DFT results

According to r2SCAN+rVV10, Cr(111) (Im-3m, no. 229) (7.3 Å thick film) has a theoretical band gap of 0.00 eV. In experiments on bulk Cr (bcc, Im-3m), the band gap is 0 eV (a metal, no gap).
According to HSE06@PBE, gamma-Si2GeN4 has a theoretical band gap of 4.64 eV.
At the PBE level, AgCuAl3(11-20) (P3m1, no. 156) (4.3 Å thick film) shows a theoretical band gap of 0.00 eV.
At the HSE03 level, ordered PbS0.2Se0.4Te0.4(010) (R3m, no. 160) (8.8 Å thick film) shows a theoretical band gap of 1.39 eV.
According to HSE06, LiAgO (I4/mmm) has a theoretical band gap of 2.34 eV.
At the r²SCAN level, SnPtTe4 (C2/m, no. 12) shows a theoretical band gap of 0.00 eV.
At the HSE06@PBE level, Al3Ga3P2As3Sb (Cm) shows a theoretical band gap of 1.39 eV.
According to WC, a nanosheet of ordered InTe0.5S0.5 has a theoretical band gap of 1.29 eV.
At the PBE level, GeSb2Se2Te2 (F222, no. 22) shows a theoretical band gap of 0.00 eV.
At the HSE06 level, HgAs2O6 (P-31m, no. 162) shows a theoretical band gap of 2.18 eV.
According to HSEsol, cubic SrTiO3 (Pm-3m) has a theoretical band gap of 3.30 eV. Experimentally, it has a band gap of 3.25 eV (cubic perovskite).
At the PBEsol level, MgGeO3(100) (C2/m, no. 12) (11.6 Å thick film) shows a theoretical band gap of 1.71 eV. When bulk MgGeO3 (Pbca) is measured, the optical gap is 5.68 eV (polycrystal, 295 K, diffuse reflectance).